How well do first-principles methods describe MnSb2N4H8S4 (C2/c)?

Volume: calculated: r2SCAN+rVV10 13.09 Å³/atom | expt.: 13.35 Å³/atom (293 K, diffraction)